Calculations on AuVO3 (R-3) with r²SCANh yield a calculated direct band gap of 1.352 eV and a median photon energy of the optical transitions of 3.862 eV.

With GGA-PBEsol, we obtain for CdSn4Se5 (I4/m) (-1.5% biaxial strain in the (001) plane) an out-of-plane strain ε⊥ for the (001) orientation of 0.485 %.

Calculations on Nb11Ru (Immm) with GGA-PBEsol yield a density of states N(E) averaged over approximately EF ± 0.4 eV of 1.091 states/eV per atom.

Calculations on In3Al2P5 (C2/m) (biaxially strained by -1.2% in the (001) plane) with r2SCAN meta-GGA yield an a-axis lattice constant of 12.39 Å, a lattice constant b of 3.698 Å, a unit-cell parameter c of 9.338 Å, a crystal density of 4.943 g/cm³, an average nearest-neighbor distance of 2.576 Å and a minimum first-shell distance around Al of 2.506 Å.

Calculations on B7P4Sb3 (R3m) with MACE-MPA-0 (machine-learned potential) yield an E_form of 0.10 eV per atom.

With GFN1-xTB (tight binding), we obtain for ruthenium metal (Ru) (biaxially strained by -1.6% in the (0001) plane) an E_strain of 11.44 meV atom⁻¹ and a mean in-plane normal stress in the tension-positive convention of -8.679 GPa.

As measured, YS (Fm-3m) has a C44 of 30 GPa, a Poisson's ratio of 0.284 (NaCl type, polycrystal), a longitudinal speed of sound of 5.79 km/s (from the elastic constants, on a single crystal), a transverse speed of sound of 3.181 km/s (single crystal, isotropic average of ultrasonic single-crystal elastic constants) and a Debye temperature of 387 K (NaCl structure, from elastic constants). Calculations on NaCl-type yttrium monosulphide with vdW-DF3-opt1 yield an elastic modulus C44 of 22.98 GPa, a Poisson's ratio (Hill) of 0.304, a longitudinal wave speed cL in a polycrystal of 5.823 km s⁻¹, a polycrystalline transverse sound velocity of 3.092 km s⁻¹ and a ΘD (elastic) of 375.3 K.

With HSE06 hybrid DFT, we obtain for LiNbIrAl (P-42m) (biaxially strained by +1.6% in the (100) plane) a calculated bandgap of 0.00 eV.

Calculations on Sn3Ge3Se5Te (P4mm) (biaxially strained by +0.8% in the (001) plane) with HSE06 hybrid DFT yield a calculated direct band gap of 0.582 eV, an E_strain of 1.263 meV atom⁻¹ and a mean in-plane normal stress in the tension-positive convention of 1.077 GPa.

Calculations on Ga6P2AsSb3 (P3m1) (biaxially strained by -1% in the (0001) plane) with MS-B86bl yield an atomic volume of 24.9 Å^3/atom.

Calculations on Al3SiCP2N (Cm) with r2SCAN meta-GGA (remark: doubtful: the gap is so narrow that the bands may be inverted) yield a me* of 0.24 m0.

With HSE06+D3, we obtain for cinnabar (HgS) (P3221) an orientationally averaged effective hole mass (harmonic average) of 1.199 m0.

With DFT-LDA, we obtain for LaOs4As12 (Im-3) a density of states N(E) averaged over approximately EF ± 0.4 eV of 0.589 states/eV per atom.

With HSE06 hybrid DFT, we obtain for Rb2LiCrI6 (P-3m1) an atomic volume of 40.4 Å^3/atom.

Calculations on Be5Fe (F-43m) (+3% [001] uniaxial strain, lateral dimensions fixed) with optB88-vdW+SOC yield a density of states N(E) averaged over approximately EF ± 0.2 eV of 0.547 states/eV per atom, a maximum spin magnetic moment on a single atom of 1.293 Bohr magnetons and a maximum absolute site-resolved orbital moment m_orb of 0.112 Bohr magnetons.

Calculations on Co3NiSe4S4 (C2/m) with r²SCAN+rVV10 yield a density of states N(E) averaged over approximately EF ± 0.4 eV of 0.529 states/eV per atom.

With HISS, we obtain for Ta5W4Ru (P4/mmm) a density of states N(E) averaged over approximately EF ± 0.2 eV of 0.446 states/eV per atom.

Calculations on LaHAt2 (R3m) (in the LaFAt2 lattice) with HSE06+D3 yield an average nearest-neighbor distance of 2.923 Å and a mean H-site bond distance (CN = 3) of 2.492 Å.

Calculations on MgGa2O4 (Pnma) (+2.25% shear strain between [100] and [010]) with r2SCAN meta-GGA yield an E_strain of 0.867 meV atom⁻¹ and a tangential stress of 1.290 GPa.

With AK13, we obtain for niobia (Nb2O5) (P-1) an orientationally averaged effective hole mass (harmonic average) of 1.228 m0.

Calculations on La3Pd4Ag4 (Immm) with GGA-PBEsol yield an atomic volume of 21.2 Å^3/atom.

Experiment gives unstrained Na2H16SO12 (P-1) a volume of 8.45 Å³/atom (293 K, diffraction). Calculations on Na2H16SO12 (P-1) (biaxially strained by +0.75% in the (001) plane) with rVV10 yield an atomic volume of 8.7 Å^3/atom.

In experiments on unstrained GeO2 (P42/mnm), the volume is 9.23 Å³/atom (diffraction). With GGA-PBEsol, we obtain for rutile GeO2 (P42/mnm) (-0.5% uniaxial strain along [100]) an atomic volume of 9.4 Å^3/atom.

With PET-OMAD-S (machine-learned potential), we obtain for lead zinc tungstate (Pb2ZnWO6) (Fm-3m) a longitudinal wave speed cL in a polycrystal of 4.601 km s⁻¹, a polycrystalline transverse sound velocity of 2.167 km s⁻¹ and a ΘD (elastic) of 311.4 K.